1. strontium gallium oxide Sr<sub>3</sub>GaO [#221]: DFT-PBEsol (remark: without LO-TO splitting) highest zone-center phonon frequency 241 cm⁻¹
2. In<sub>2</sub>WPO<sub>8</sub> [#65]: DFT-PBEsol (remark: without LO-TO splitting) highest zone-center phonon frequency 841 cm⁻¹
3. strontium indium iron fluoride SrInFeF<sub>6</sub> [#156]: DFT-HSE06 (remark: without LO-TO splitting) highest zone-center phonon frequency 521 cm⁻¹
4. scandium hafnium telluride Sc<sub>2</sub>HfTe<sub>4</sub> [#65]: rev-vdW-DF2 (remark: without LO-TO splitting) highest zone-center phonon frequency 228 cm⁻¹
5. strontium bismuth hafnium oxide SrBi<sub>2</sub>HfO<sub>6</sub> [#146]: DFT-r2SCAN (remark: without LO-TO splitting) highest zone-center phonon frequency 631 cm⁻¹
6. Ag<sub>2</sub>Sn<sub>3</sub> intermetallic [#164], in the Ag<sub>2</sub>In<sub>3</sub> lattice: DFT-r2SCAN (remark: without LO-TO splitting) highest zone-center phonon frequency 148 cm⁻¹
7. MgRuGa intermetallic [#47]: DFT-HSE06 (remark: without LO-TO splitting) highest zone-center phonon frequency 313 cm⁻¹
8. AuCuTlRbI<sub>4</sub> [#5], -0.5% [100] uniaxial strain: DFT-HSE06 (remark: without LO-TO splitting) highest zone-center phonon frequency 242 cm⁻¹
9. chromium molybdenum osmium silicide CrMo<sub>2</sub>Os<sub>6</sub>Si<sub>3</sub> [#71], in the CrMo<sub>2</sub>Fe<sub>6</sub>Si<sub>3</sub> lattice: DFT-PBEsol (remark: without LO-TO splitting) highest zone-center phonon frequency 487 cm⁻¹
10. delafossite cuprous aluminate [#166], under biaxial strain of -2% in the (11-20) plane: DFT-r2SCAN (remark: without LO-TO splitting) highest zone-center phonon frequency 822 cm⁻¹ [measured: unstrained CuAlO2 (rhombohedral delafossite, R-3m): highest zone-centre phonon 767.2 cm⁻¹ (Raman spectroscopy)]
11. calcium zirconium tin nitride Ca<sub>2</sub>ZrSnN<sub>4</sub> [#10], at a pressure of 2 GPa: HSE12s (remark: without LO-TO splitting) highest zone-center phonon frequency 659 cm⁻¹
12. Ca4ZnO5 [I4], +1.8% shear strain between [001] and [110]: DFT-r2SCAN (remark: without LO-TO splitting) highest zone-center phonon frequency 453 cm⁻¹